With GGA-PBEsol, we obtain for the (110) surface of ZrTiN2 (P4/mmm) (4.5 Å film) a theoretical band gap of 0.0 eV.
With HSEsol, we obtain for the (100) surface of InGa4As5 (Imm2) (8.3 Å film) a theoretical band gap of 1.7 eV. When Ga0.8In0.2As (alloy, F-43m) is measured, the band gap is 1.13 eV (film, 300 K, direct; epitaxial single crystal on (100) GaAs, n = 1e17-1e18 cm-3, electroreflectance).
Calculations on a 2D form of GaInSSe (R3m) (3 layers) with HSE06 hybrid DFT yield a theoretical band gap of 1.9 eV.
Calculations on the (001) TiGe2O6 surface (C2) (17.6 Å film) with GGA-PBE yield a theoretical band gap of 3.9 eV.
With DFT-LDA, we obtain for SnO (Pnma) a theoretical band gap of 1.4 eV. In experiments on SnO (P4/nmm), the band gap is 0.7 eV.
Calculations on GaAlSc2O6 (R3) with GGA-PBEsol yield a theoretical band gap of 4.3 eV.
Calculations on a 2D form of Sn3ZrSe8 (P-3m1) (1 layer) with HSE06 hybrid DFT yield a theoretical band gap of 1.0 eV.
With r2SCAN+SOC, we obtain for WTe2 (Pmn21) a theoretical band gap of 0.0 eV. When WTe2 (Pmn21) is measured, the band gap is 0.07 eV (nanostructure, 1 layer, micro-focus laser ARPES at 30-40 K).
With PBE0@PBE, we obtain for Sn2ZnCdO6 (R3) a theoretical band gap of 3.4 eV.
Calculations on the (001) Pd surface (Fm-3m) (11.7 Å film) with GGA-PBEsol yield a theoretical band gap of 0.0 eV. As measured, bulk Pd (Fm-3m) has a band gap of 0 eV (a metal, no gap).
With GGA-PBE, we obtain for ordered Cs0.5K0.5Cl (P4/mmm) a theoretical band gap of 4.6 eV.
Calculations on a sheet of rhombohedral GeSe (R3m) (1 layer) with DFT-LDA yield a theoretical band gap of 2.3 eV. In experiments on GeSe (Pnma), the band gap is 1.26 eV (nanostructure, 4 layers, diffuse reflectance).
With GW (G₀W₀@PBE), we obtain for GaAlIn2Te4 (P3m1) a theoretical band gap of 0.9 eV.
Calculations on the (10-11) dhcp Al surface (7.8 Å film) with DFT-LDA yield a theoretical band gap of 0.0 eV. In the lab, bulk Al (phase not stated) shows a band gap of 0 eV (a metal, no gap).
Calculations on ordered InSe0.75S0.25 (Cm) with HSE06@PBE yield a theoretical band gap of 1.0 eV.
With HSE06@PBE, we obtain for the (11-20) NaSbSSe surface (R3m) (4.1 Å film) a theoretical band gap of 2.5 eV.
With HSEsol, we obtain for the (11-20) surface of MgZnSSe (P3m1) (8.1 Å film) a theoretical band gap of 3.5 eV.
Calculations on BeLiAs (P4/nmm) with HSE06@PBE yield a theoretical band gap of 1.7 eV.
With PBE+D3(BJ), we obtain for HfSSe (Cm) a theoretical band gap of 0.5 eV.
Calculations on Mg2H2O3 (P-3m1) with DFT-LDA yield a theoretical band gap of 3.9 eV.
Calculations on Na2Bi2SO3 (Imm2) with GGA-PBE yield a theoretical band gap of 1.6 eV.
With RPBE, we obtain for NbBaO3 (R-3m) a theoretical band gap of 0.0 eV.
Calculations on W2MoSi6 (C222) with HSEsol yield a theoretical band gap of 0.4 eV.
With revPBE+D3, we obtain for the (001) SnS2 surface (Fd-3m) (10.5 Å film) a theoretical band gap of 1.0 eV. Experiment gives bulk SnS2 (2H polytype, hexagonal layered, P-3m1) a band gap of 2.25 eV (single crystal, 300 K, FTIR optical absorption).
Calculations on a sheet of InGa2Se3 with GGA-PBE yield a theoretical band gap of 1.8 eV.
Calculations on wurtzite GeC with HSE06@PBE yield a theoretical band gap of 3.2 eV.
Calculations on the (010) PdSeS surface (P2_1/c) (11.4 Å film) with GGA-PBEsol yield a theoretical band gap of 0.0 eV. Experimentally, bulk PdSeS (alloy, Pbca) has a band gap of 0.65 eV.
With GGA-PBEsol, we obtain for ordered Hf0.8Zr0.2C (Immm) a theoretical band gap of 0.0 eV.
Calculations on GeO (P4/nmm) with HSE06@PBE yield a theoretical band gap of 1.5 eV.
With DFT-LDA, we obtain for the (100) D022-Ga3Ti surface (I4/mmm) (5.6 Å film) a theoretical band gap of 0.0 eV. Measurements on bulk Ga3Ti (tetragonal, I4/mmm) find a band gap of 0 eV (a metal, no gap).
Calculations on a 2D form of δ-GaSe (P6_3mc) (4 layers) with DFT-LDA yield a theoretical band gap of 0.9 eV. As measured, GaSe (P63mc) has a band gap of 3.0 eV (film, 2 layers, 77 K, scanning tunnelling spectroscopy).
Calculations on a sheet of Bi2Te3 (R-3m) (1 layer) with PBE+D3 yield a theoretical band gap of 1.1 eV. When Bi2Te3 (rhombohedral tetradymite, R-3m) is measured, the band gap is 0.14 eV (film, 10 layers, 300 K, ARPES).